Simulation summary

Task: estimate the GGA-PBE result for RbLiTa2O6 in Amm2 (-3% biaxial strain in the (001) plane).
Answer: computed lowest direct band-gap energy E_dir 3.296 eV

Task: estimate the DFT-LDA result for Mg3CTe in No. 221 (+2.4% (001) biaxial strain).
Answer: computed energy band gap 0.52 eV

Task: estimate the GGA-PBEsol result for Pb2Zn2Se2TeS in No. 156.
Answer: volume per atom 29.4 Å3/atom

Task: estimate the B3LYP result for MgBi2TiO6 (magnesium bismuth titanium oxide) in No. 148 (under biaxial strain of +3% in the (0001) plane, other dimensions fixed).
Answer: computed energy band gap 4.23 eV

Q: What does r2SCAN meta-GGA give for SbAl2NP2 in No. 119?
A: The computed energy band gap is 0.00 eV.

Task: estimate the GGA-PBEsol result for NiAs-type platinum monobismuthide.
Answer: density of states within about 0.2 eV of the Fermi energy 0.466 states/eV per atom and mean Fermi speed 9.143 10⁵ m/s

Q: What does PBE+D3 give for GaAlN2 (gallium aluminum nitride) in No. 156 (+1% (11-20) biaxial strain)?
A: The computed energy band gap is 2.57 eV.

Q: What does GGA-PBEsol give for Cu5Zn2O7 (copper zinc oxide) in No. 12?
A: The volumetric mass density is 7.156 g/cm3, the mean distance to the closest neighbouring atom is 2.074 Å, the unit-cell edge length a is 9.407 Å, the lattice parameter b is 4.196 Å, the c is 6.667 Å and the β (conventional cell) is 98.63 deg.

Q: What does MACE-MPA-0+D3(BJ) (machine-learned potential) give for Hg4SeTe3 in R3m (-0.5% uniaxial strain along [0001])?
A: The E_strained − E_unstrained is 0.123 meV per atom and the tension-positive uniaxial stress is -0.232 GPa.

Q: What does r2SCAN+D3(BJ)-ATM give for TaZrCN in No. 156 (uniaxial strain ∥ [1-100]: +1.2%)?
A: The volume per atom is 11.9 Å3/atom.

Q: What does WC give for SbAsNb2O8 in No. 1 (remark: doubtful: it includes the strain energy of another functional's geometry)?
A: The enthalpy of formation is -2.10 eV/atom.

Task: estimate the SevenNet-0 (machine-learned potential) result for magnesium silicon nitride (MgSiN2) in No. 160 (-1.5% (0001) biaxial strain) (remark: without LO-TO splitting).
Answer: maximum zone-center phonon frequency (no LO-TO splitting) 1084 cm⁻¹
Measurements on unstrained MgSiN2 (wurtzite-derived orthorhombic, Pna21) find a highest zone-centre phonon of 1026 cm⁻¹ (powder, Raman).